First-principles data

| crystal | symmetry | case | experimental value | functional | remark | highest zone-center phonon [cm-1] |
|---|---|---|---|---|---|---|
| InGa2P2As | P3m1 | - | - | GGA-PBEsol | without LO-TO splitting | 352 |
| Cs4BiNbCl12 | R-3m | - | - | GGA-PBE | without LO-TO splitting | 345 |
| Au4Ga7Al | Amm2 | - | - | PET-OMat-S (machine-learned potential) | without LO-TO splitting | 240 |
| SnPtSe4 | - | 2D form, uniaxial strain εyy = -1.2%, y in-plane and ⊥ shortest lattice vector | - | PET-OMAD-S+D3(BJ) (machine-learned potential) | without LO-TO splitting | 238 |
| AlGa | P4/mmm | at 8 GPa | - | r2SCAN meta-GGA | without LO-TO splitting | 293 |
| Ga2PSb | P-4m2 | +1.5% biaxial strain in the (001) plane | - | LAK | doubtful: the result may have an error that comes from the set-up or the analysis; without LO-TO splitting | 331 |
| rock-salt InN | Fm-3m | - | InN (F-43m): highest zone-centre phonon 457 cm⁻¹ (film, Raman scattering) | DFT-LDA | without LO-TO splitting | 286 |
| Ga3P2As | P3m1 | under 6 GPa pressure | - | GGA-PBEsol | without LO-TO splitting | 395 |
| TiV2NbO8 | Pmmm | - | - | SevenNet-l3i5 (machine-learned potential) | without LO-TO splitting | 756 |
| Rb3TaO8 | I-42m | - | highest zone-centre phonon 831 cm⁻¹ (powder, room-temperature Raman) | GGA-PBEsol | without LO-TO splitting | 903 |
| chalcopyrite CuGaSe2 | - | under 3 GPa pressure | CuGaSe2 (chalcopyrite, I-42d) at ambient pressure: highest zone-centre phonon 273 cm⁻¹ (single crystal, E mode, Raman) | GGA-PBE | without LO-TO splitting | 247 |
| TiTaSi2 | P-6m2 | +1.2% uniaxial strain along [001] | - | MACE-MPA-0 (machine-learned potential) | without LO-TO splitting | 235 |
| Y4As3F3 | P2/m | - | - | GGA-PBE | without LO-TO splitting | 510 |
| SiO2 | P6222 | +0.5% biaxial strain in the (0001) plane | unstrained SiO2 (rutile (stishovite), P42/mnm): highest zone-centre phonon 967 cm⁻¹ (Raman scattering) | Tersoff (force field) | without LO-TO splitting | 1238 |
| hcp Zr | - | - | - | SevenNet-0 (machine-learned potential) | without LO-TO splitting | 100 |
| B2 NiMn | Pm-3m | +1% biaxial strain in the (001) plane | - | MEAM (force field) | without LO-TO splitting | 317 |
| BaSnTi2O6 | Amm2 | - | - | GGA-PBEsol | without LO-TO splitting | 808 |
| KAlF4 | I-4m2 | applied [100]–[001] shear of +4.5% | - | GGA-PBE | without LO-TO splitting | 760 |
| zinc-blende CdTe | F-43m | biaxially strained by -2.4% in the (001) plane | unstrained CdTe (F-43m): highest zone-centre phonon 141 cm⁻¹ (Raman scattering) | PET-OMAD-S (machine-learned potential) | without LO-TO splitting | 151 |
| InGa4AlN6 | Cm | - | - | GGA-PBE | without LO-TO splitting | 667 |
| Cd3PAs | Cmme | - | - | PET-OMat-S (machine-learned potential) | without LO-TO splitting | 237 |
| HAsS3 | R-3 | - | - | PBE+D3 | without LO-TO splitting | 929 |
| VMo2CrN4 | P-3m1 | - | - | MACE-MPA-0 (machine-learned potential) | without LO-TO splitting | 578 |
| LuAuSn | F-43m | - | - | MACE-MPA-0 (machine-learned potential) | without LO-TO splitting | 141 |